DFT results

Calculations on ordered Hf0.5Zr0.5Se1.5Te0.5 (P2_1/m) with optB88-vdW yield an electronic density of states near the Fermi level (within about 0.4 eV) of 0.181 states/eV per atom.
Calculations on phosphorus-site silicon (site 1 of 2) in silver manganese phosphate (AgMnPO4) (P-1) (1 in 4) with r2SCAN yield a total spin magnetic moment of the cell of 19 Bohr magnetons and a maximum local spin moment of 4.466 Bohr magnetons.
In the lab, HfC (Fm-3m) shows a work function of 4.63 eV. Calculations on the (110) surface plane of zinc blende hafnium(IV) carbide (5.4 Å film) with LDA yield a vacuum work function of 3.3 eV.
Calculations on the neutral silicon vacancy (site 1 of 5) in SnSi5C6 (P3m1) (48-atom cell, from the pure elements) with MACE-MPA-0+D3(BJ) (machine-learned potential) yield a defect formation energy of 6.0 eV.
With LDA, we obtain for an ultrathin sheet of GST-124 (GeSb2Te4) (R3m) (1 layer) (remark: doubtful) an ionization potential of 4.0 eV.
Calculations on the (010) surface plane of NiPtCoFe3 (Amm2) (7.4 Å film) with PBE yield an E_surf of 2.3 J/m^2.
Calculations on a substitutional molybdenum dopant in bcc elemental tantalum (1 in 32) with PBE yield an electronic density of states near the Fermi level (within about 0.4 eV) of 1.248 states/eV per atom.
With PBEsol, we obtain for a film, in (110) orientation, of ZrInCN (about 9 Å thick (on the ordered crystal's own axes), with Al for the outermost In) an electronic density of states near the Fermi level (within about 0.2 eV) of 0.229 states/eV per atom.